First-principles data

crystal, symmetry, system, functional, remark, result, lab value
SnGe, F-43m, "(110) surface, 6.5 Å film, hydrogen-capped", PBE, -, electron affinity 3.8 eV, -
GeN8Si5, "I-4, tetragonal", "Al at the Si position (Al_Si) (site 2 of 2), substituted fraction x = 1/10", PBE, -, lattice constant a 6.556 Å; lattice constant c 6.642 Å; mean distance from the doped site to its 4 nearest neighbours 1.891 Å; change in volume per atom 1.499 %, -
Hg2S4SeZn3, "R3m, rhombohedral", "(11-20) facet, thickness t = 5.9 Å", HSE06, -, electron affinity 3.8 eV, -
Br6K2P3RbTi3, "P-62m, hexagonal", -, PBEsol, -, volume 28 Å³/atom, -
Ag3Au, -, "slab model of the (0001) surface, approximately 10 Å thick, with Mg on the outermost Ag sites", PBEsol, doubtful, density of states within about 0.2 eV of the Fermi level 0.302 states/eV per atom, -
LaTaO4, P2/c, "(010) surface, 5.7 Å film", HSE06@PBE, -, calculated band gap 6.4 eV, -
CsHSO4, P21/c, "N substituting for O (site 3 of 4), 1 in 16", PBEsol, doubtful, largest spin moment on one atom 0.222 μB, -
HfTe8W, "P422, tetragonal", "(110) facet, thickness t = 14.0 Å", PET-OMat-S (machine-learned potential), -, surface energy 0.1 J/m2, -
InSSe2Y, -, freestanding sheet, WC, doubtful, electron affinity 5.1 eV, -
graphite (C), P63/mmc, "sheet, 3 layers", rev-vdW-DF2, without LO-TO splitting, top optical phonon 1566 cm-1, -
V2RhCoGe2, Pmn21, "(100) surface, 7.4 Å film", vdW-DF-cx, doubtful: it includes the strain energy of another functional's geometry, surface energy 2.3 J/m2, -
WMoO6, P4/n, "neutral Mo-on-W antisite, 32-atom cell", HSE06@PBE, -, calculated widest gap near the Fermi level 2.354 eV; calculated gap between filled and empty levels 2.354 eV, -
orthorhombic potassium niobium oxide, -, "W at the Nb position (W_Nb), -1% equibiaxial strain parallel to (100), W doping level 25%", PBE, -, calculated widest gap near the Fermi level 1.429 eV; calculated gap between filled and empty levels 0.000 eV, -
A15 GeMo3, "Pm-3n, cubic", "Ga at the Ge position (Ga_Ge), x_Ga = 25%", r2SCAN, -, lattice constant a 4.941 Å; mean distance from the doped site to its 12 nearest neighbours 2.763 Å; change in volume per atom 0.024 %, -
δ-WN, P-6m2, "(11-20) surface, 5.7 Å film", PBEsol, -, surface energy 2.0 J/m2, -
SbScSe2Te, "R3m, rhombohedral", -, PBE+D3(BJ), -, lattice constant a 3.984 Å; lattice constant c 28.62 Å; density 5.728 g/cm³; mean distance to the nearest neighbour 2.791 Å; mean spacing of the layers 9.540 Å, -
w-BN, P63mc, "(10-10) surface, 11.0 Å film", revPBE, doubtful: it includes the strain energy of another functional's geometry, surface energy 1.8 J/m2, -
Cd2MgS4Zn, "P3m1, trigonal", "(11-20) facet, thickness t = 10.0 Å", HSE06@PBE, -, calculated smallest direct gap 3.122 eV, -
CNY, "C2/m, monoclinic", "(010) facet, thickness t = 9.3 Å", rev-vdW-DF2, -, ionization energy 3.2 eV, -
Ge4Si5Sn, "Imm2, orthorhombic", -, PET-OMAD-S (machine-learned potential), -, energy of formation 0.0 eV/atom, -
As2STe2, "C2/m, monoclinic", "(010) facet, thickness t = 7.7 Å", HSE06@PBE, -, ionization energy 5.5 eV, -
AlPt3, "I4/mcm, tetragonal", "(101) facet, thickness t = 6.7 Å", PBEsol, -, work function 5.3 eV, -
Ag3K, "Pm-3m, cubic", -, PBE, -, volume 23 Å³/atom, -
WP, I41md, -, PBEsol, -, volume 14 Å³/atom, WP (Pnma): volume 14.39 Å³/atom (diffraction)